Calculated properties

formula & symmetry & method & average volume per atom [Å3/atom] & measured \\
\hline
cubic LiCa4B3N6 & Im-3m & r²SCAN0 & 12.7 & volume 12.86 Å³/atom (diffraction) \\